{"compound": "GeSi5", "space_group": "Imm2, #44", "system": "-2.25% uniaxial deformation along [010]", "method": "SOGGA11-X", "calculated smallest direct gap [eV]": 3.376}
{"compound": "NaBeSb", "space_group": "P-6m2, #187", "method": "hybrid DFT (HSE06)", "volume [Å³/atom]": 23.7, "observed": "NaBeSb (P63/mmc): volume = 23.10 Å³/atom (diffraction)"}
{"compound": "K4CdAs2", "space_group": "R-3m, #166", "method": "DFT (PBEsol)", "elastic constant C13 [GPa]": 7.50, "elastic constant C33 [GPa]": 38.48, "elastic constant C44 [GPa]": 4.93, "Poisson's ratio (Hill average)": 0.290, "longitudinal speed of sound in a polycrystal [km/s]": 3.158, "transverse speed of sound in a polycrystal [km/s]": 1.718}
{"compound": "CaAu2GeS4", "space_group": "I222, #23", "method": "DFT-LDA", "remark": "doubtful: it relaxed to a cell whose proportions differ from the given one's by over 8%", "energy of formation [eV/atom]": -0.75}
{"compound": "WTa3", "space_group": "Cmmm", "method": "hybrid DFT (HSE06)", "calculated band gap [eV]": 0.00}
{"compound": "gamma'-MoC", "space_group": "P63/mmc, #194", "system": "at 8 gigapascals", "method": "HISS", "volume [Å³/atom]": 9.9}
{"compound": "TaVIr2O8", "space_group": "Immm, #71", "system": "(001)-plane biaxial strain: -1%", "method": "PBEsol+SOC", "density of states within about 0.4 eV of the Fermi level [states/eV per atom]": 0.419, "largest spin moment on one atom [μB]": 1.027, "largest orbital moment on one atom, in size [μB]": 0.018}
{"compound": "Zn2Ga3AlO8", "space_group": "R-3m, #166", "system": "(0001)-plane biaxial strain: +3%", "method": "DFT (r2SCAN)", "lattice constant a [Å]": 6.038, "lattice constant c [Å]": 13.98, "density [g/cm³]": 5.586, "mean distance to the nearest neighbour [Å]": 1.962, "shortest distance from Zn to its first shell of neighbours [Å]": 1.957, "longest distance from Zn to its first shell of neighbours [Å]": 2.020}
{"compound": "ZnGa4As4S", "space_group": "R3m, #160", "method": "GAM", "remark": "doubtful: the gap is so narrow that the bands may be inverted", "hole mass (harmonic mean over directions) [m_e]": 0.062}
{"compound": "TaW3Mo4", "space_group": "Pmmm", "system": "+1.5% biaxial strain in the (100) plane", "method": "HISS", "calculated band gap [eV]": 0.00}
{"compound": "Cs2K3NaH4F2", "space_group": "C2", "method": "DFT (PBEsol)", "mean electronic relative permittivity": 2.709, "long-wavelength refractive index (mean over directions)": 1.646}
{"compound": "V6WO12", "space_group": "R-3", "method": "PET-OMat-S (machine-learned potential)", "remark": "without LO-TO splitting", "top optical phonon [cm-1]": 785}
{"compound": "Ta6MoRh", "space_group": "Cmmm, #65", "method": "SevenNet-l3i5 (machine-learned potential)", "shear modulus (Hill average) [GPa]": 32.87, "Young's modulus (Hill average) [GPa]": 93.62, "Poisson's ratio (Hill average)": 0.424, "longitudinal speed of sound in a polycrystal [km/s]": 4.039, "transverse speed of sound in a polycrystal [km/s]": 1.468, "elastic Debye temperature [K]": 191.2}
{"compound": "Sn2Zn2S2TeSe", "space_group": "Pm, #6", "method": "r²SCAN+rVV10", "mean distance from the Zn site to its 3 nearest neighbours [Å]": 2.575}
{"compound": "HfVPtS6", "space_group": "P3m1, #156", "system": "at the lattice parameters of HfNbPtS6", "method": "DFT-LDA", "net moment [μB/atom]": 0.11}
{"compound": "Cd3SnTe4", "space_group": "I-42m", "method": "DFT (r2SCAN)", "remark": "doubtful", "mean electron mass [m_e]": 0.27}